Simulation summary

TaNbPt2Pd8 (C2/m) was studied in DFT (r2SCAN), where its formation energy equals -0.4 eV per atom. monoclinic In2GaAlAsSb3 (Cm, monoclinic) was studied in hybrid DFT (HSE06), where its electron effective mass equals 0.05 electron masses. Experimentally, unstrained ZnTe (zinc blende, F-43m) has a highest zone-centre phonon of 177 cm⁻¹ (single crystal, 300 K, off-resonance Raman). Within PET-MAD-S 1.6 (machine-learned potential), hexagonal zinc telluride (ZnTe) (P6422, hexagonal) (+2.25% [0001] uniaxial strain, lateral dimensions fixed) (remark: without LO-TO splitting) is found to have a highest zone-center phonon of 184 cm⁻¹. Experiment gives unstrained InN (P63mc) a volume of 15.39 Å³/atom (diffraction). Within GFN1-xTB (tight binding), rock-salt indium nitride (+1.5% uniaxial strain parallel to [110]) is found to have a volume of 14 Å³ per atom. Within AFQMC, tetragonal Cs2ZnH4 (I4/mmm, tetragonal) is found to have a cohesive energy of 1.895 eV/atom. hexagonal Cu2AlGaO4 (P-6m2, hexagonal) (2/2 SL) was studied in DFT (r2SCAN), where its mean lattice thermal conductivity at 300 K equals 33.41 W/(m K), its lattice thermal conductivity across the c axis at 300 K equals 29.76 W/(m K), its lattice thermal conductivity along the c axis at 300 K equals 40.69 W/(m K) and its mean lattice thermal conductivity at 300 K with a single isotope of each element equals 33.97 W/(m K). In experiments on Li2O (Fm-3m), the bulk modulus is 82 GPa (300 K, from elastic constants by inelastic neutron scattering). Li2O (Fm-3m) was studied in PET-OMAD-S (machine-learned potential), where its bulk modulus equals 79 GPa. trigonal CsTlHfF6 (P312, trigonal) was studied in vdW-DF3-opt2, where its calculated band gap equals 5.0 eV.